{"compound": "BaB2C6", "space_group": "Fmm2", "method": "r²SCAN", "formation energy [eV per atom]": -0.23}
{"compound": "SrY2Te4", "space_group": "P2/m", "method": "r2SCAN+rVV10", "formation energy [eV per atom]": -1.77}
{"compound": "LuZrO3Cl", "space_group": "P4/nmm", "method": "optB86b-vdW", "formation energy [eV per atom]": -3.39}
{"compound": "Rb2Ba4O", "space_group": "F-43m", "method": "PBE", "formation energy [eV per atom]": -0.60}
{"compound": "ReTc2C", "space_group": "P-6m2", "method": "r²SCAN", "formation energy [eV per atom]": -0.06}
{"compound": "AgBiF4", "space_group": "R-3m", "method": "r²SCAN", "formation energy [eV per atom]": -2.08}
{"compound": "Bi(CN2)F", "space_group": "Pmmm", "method": "HSE06", "formation energy [eV per atom]": -0.38}
{"compound": "Ba3ZrTi2O9", "space_group": "Cm", "method": "r2SCAN+rVV10", "formation energy [eV per atom]": -3.54}
{"compound": "BaB2Se6", "space_group": "Cmce", "method": "r2SCAN+rVV10", "formation energy [eV per atom]": -0.69}
{"compound": "BaMg2PdH8", "space_group": "P-3m1", "method": "r2SCAN+rVV10", "formation energy [eV per atom]": -0.28}
{"compound": "infinite-layer CaCuO2", "method": "r2SCAN+rVV10", "formation energy [eV per atom]": -2.06}
{"compound": "SrLaCd2Ge2", "space_group": "P-3m1", "method": "r²SCAN", "formation energy [eV per atom]": -0.60}
{"compound": "chalcopyrite MgSiN2", "space_group": "I-42d", "method": "r2SCAN+rVV10", "formation energy [eV per atom]": -1.39}
{"compound": "AuAlSe2", "space_group": "Cc", "method": "r²SCAN", "formation energy [eV per atom]": -0.63}
{"compound": "BiCO2I3", "space_group": "R32", "method": "r2SCAN+rVV10", "formation energy [eV per atom]": -0.74}
{"compound": "CuCd2InSe4", "space_group": "I-42m", "method": "r2SCAN+rVV10", "formation energy [eV per atom]": -0.62}
{"compound": "LuRu3Si2", "space_group": "P6/mmm", "method": "r²SCAN", "formation energy [eV per atom]": -0.66}
{"compound": "NaInSi2O6", "space_group": "C2/c", "method": "r2SCAN+rVV10", "formation energy [eV per atom]": -2.69}
{"compound": "CsPdBi", "space_group": "Cmcm", "system": "spin polarization neglected", "method": "r2SCAN+rVV10", "formation energy [eV per atom]": -0.41}
{"compound": "LiSbS2", "space_group": "C2/c", "method": "r²SCAN", "formation energy [eV per atom]": -0.77}
{"compound": "BaSeO4", "space_group": "I41/a", "method": "r²SCAN", "formation energy [eV per atom]": -1.85, "experiment": "BaSeO4 (Pnma): formation enthalpy = -1.98 eV per atom"}
{"compound": "K3P4N6F4(PF6)", "space_group": "R-3", "method": "r²SCAN", "formation energy [eV per atom]": -2.00}
{"compound": "BeHfSe3", "space_group": "Cmc21", "method": "rev-vdW-DF2", "formation energy [eV per atom]": -1.02}
{"compound": "KLiO", "space_group": "P4/nmm", "method": "r2SCAN+rVV10", "formation energy [eV per atom]": -1.60}
{"compound": "LiBeSb", "space_group": "R3m", "method": "r2SCAN+rVV10", "formation energy [eV per atom]": -0.33}
{"compound": "CdAuSeCl", "space_group": "C2/m", "method": "r2SCAN+rVV10", "formation energy [eV per atom]": -0.60}
{"compound": "1T-SnSe2", "method": "HSE06+D3", "formation energy [eV per atom]": -0.45, "experiment": "formation enthalpy = -124.7 kJ/mol (298 K)"}
{"compound": "PbZrS2", "space_group": "P63/mmc", "method": "r²SCAN", "formation energy [eV per atom]": -1.33}
{"compound": "Li4Sr3Ge2Sb2", "space_group": "Immm", "method": "r2SCAN+rVV10", "formation energy [eV per atom]": -0.83}
{"compound": "PbTeO3", "space_group": "P21/c", "method": "r2SCAN+rVV10", "formation energy [eV per atom]": -1.22}
{"compound": "KInS2", "space_group": "C2/c", "method": "r2SCAN+rVV10", "formation energy [eV per atom]": -1.16}
{"compound": "NaCuZnTe2", "space_group": "P3m1", "method": "r2SCAN+rVV10", "formation energy [eV per atom]": -0.52}